At the DFT (PBEsol) level, rock-salt ScAs [Fm-3m] (+1% biaxial strain in the (001) plane) shows a room-temperature resistivity of 15.2 micro-ohm cm. Experimentally, unstrained ScAs (Fm-3m) has a resistivity of 219 μΩ cm (powder, 300 K, four-lead).
At the DFT (PBE) level, zinc-blende CdTe [F-43m] (-1.5% biaxial strain in the (001) plane) shows a volume per atom of 35.9 Å³ per atom. In experiments on unstrained CdTe (F-43m), the volume is 34.01 Å³/atom (diffraction).
According to DFT (PBEsol), rock-salt ZrN (-0.75% biaxial strain in the (001) plane) has a volume per atom of 11.6 Å³ per atom. When unstrained ZrN (Fm-3m) is measured, the volume is 11.99 Å³/atom (diffraction).
At the revPBE+D3(BJ) level, alpha-NaFeO2-type NaInO2 (on the lattice of CuInO2) shows a computed VBM–CBM gap of 1.31 eV. Experiment gives unstrained NaInO2 (rhombohedral delafossite, R-3m) a band gap of 3.9 eV (powder, diffuse reflectance spectroscopy).
At the PBE+D3 level, zinc-blende ZnS [F-43m] (+1% uniaxial strain along [110]) shows a CBM effective mass of 0.18 m₀. When unstrained ZnS (F-43m) is measured, the electron mass is 0.2 m_e (infrared cyclotron resonance in pulsed fields).
At the PET-OMat-S (machine-learned potential) level, GaB3P4 [P-43m, no. 215] shows a bulk modulus B of 128 GPa.
At the DFT (PBEsol) level, MoIrCo2 [P4/mmm, no. 123] shows a ρ of 13.74 g/cm3, an average nearest-neighbour interatomic distance of 2.580 Å, a lattice parameter a of 3.687 Å, a length of lattice vector c of 3.609 Å and an average distance from the Mo site to its 12 nearest neighbors of 2.589 Å.
At the DFT (r2SCAN) level, B2 CaPd shows an electronic density of states near the Fermi level (within about 0.2 eV) of 0.349 states/eV per atom, a mean Fermi velocity ⟨vF⟩ of 7.127 10⁵ m/s, a modulus of rigidity (Hill average) of 21.60 GPa, a Young's modulus (Voigt–Reuss–Hill average) of 57.93 GPa, an elastic constant C11 of 81.51 GPa and an elastic constant C12 of 50.29 GPa.